According to PBE, titanium tungsten silicide (Ti3W2Si3) (P6_3/mcm) (remark: doubtful: the average over energy may be far from the value at the Fermi level itself, and can even change the other way) has a density of states within about 0.4 eV of the Fermi level of 0.696 states/eV per atom.
At the PET-OMat-S+D3(BJ) (machine-learned potential) level, NiClBr (R3m) shows an energy of formation of -0.75 eV/atom.
According to r2SCAN+rVV10, Sn replacing Ga (next to 1 As and 3 Sb) in Ga2Al3As4Sb (Cm) (1-in-6 replacement) has a calculated widest gap near the Fermi level of 0.404 eV and a calculated gap between filled and empty levels of 0.000 eV.
At the revPBE level, hcp Ag (P63/mmc) shows a volume of 18.6 Å³/atom. Experimentally, it has a volume of 17.81 Å³/atom (diffraction).
According to HSE06@PBE, Ge2STe (Cm) has a calculated smallest direct gap of 1.080 eV.
According to PBEsol, neutral antisite Al on the Ga sublattice in ordered Ga0.4Al0.6Sb (Imm2) (30 atoms/cell) has a calculated widest gap near the Fermi level of 0.867 eV and a calculated gap between filled and empty levels of 0.867 eV.
At the PBEsol level, Hf replacing Li in intermetallic LiGa3 (Pm-3m) (1-in-8 replacement) shows a substitution energy of -0.70 eV.
At the RPBE level, intermetallic AuCuSn8 (C222) (remark: doubtful) shows a density of states within about 0.2 eV of the Fermi level of 0.496 states/eV per atom.